Simulation summary

RPBE predicts that ZrNiF$_6$ (Fm-3m) has a magnetic moment per atom of 0.25 μB/atom.

DFT (PBE) predicts that Ga$_2$FeTe$_4$ (P-42m) has a magnetic moment per atom of 0.00 μB/atom.

LAK gives Ta2RuIrO8 (No. 65) a magnetic moment per atom of 0.09 μB/atom.

r2SCAN meta-GGA gives Tl$_2$MnO$_4$ (Fd-3m) a magnetic moment per atom of 0.00 μB/atom.

DFT (PBE) gives VZrS$_4$ (P-6m2) (under biaxial strain of -1% in the (0001) plane) a magnetic moment per atom of 0.13 μB/atom.

DFT (PBEsol) gives monoclinic Cr$_3$Se$_4$ (C2/m) (+2% strain applied along the [010] axis) a magnetic moment per atom of 1.43 μB/atom.

HSE03 predicts that a 2D slab of VBiTe$_3$ has a magnetic moment per atom of 0.40 μB/atom.

WC gives FeScBi$_2$O$_6$ (Cm) a magnetic moment per atom of 0.50 μB/atom.

DFT-LDA gives CoRh (R-3m) (at 3 gigapascals) a magnetic moment per atom of 0.65 μB/atom.

vdW-DF-cx predicts that manganous chloride (MnCl$_2$) (C2/m) (+1% strain applied along the [100] axis) has a magnetic moment per atom of 0.00 μB/atom.

r2SCAN meta-GGA gives Ca2InVO5 (Ima2) a magnetic moment per atom of 0.22 μB/atom.

DFT (PBE) predicts that L12 Pd$_3$Fe has a magnetic moment per atom of 1.08 μB/atom. Experiment gives it a saturation moment per atom of 1.06 μB (Cu3Au type, 300 K).

BLYP predicts that NaFeO2 (C2/m) (+1.5% biaxial strain in the (001) plane) has a magnetic moment per atom of 0.00 μB/atom. Measurements on unstrained NaFeO2 (R-3m) find a saturation moment per atom of 1.25 μB (in a saturating field, pulsed-field magnetization to 25 T).

RPBE predicts that RuHfN$_2$ (P4/mmm) has a magnetic moment per atom of 0.13 μB/atom.

PBE+U gives AlCoBaF$_7$ (C2/c) a magnetic moment per atom of 0.30 μB/atom.

LDA+U predicts that cubic calcium manganese oxide (at 2.5 gigapascals) has a magnetic moment per atom of 0.00 μB/atom.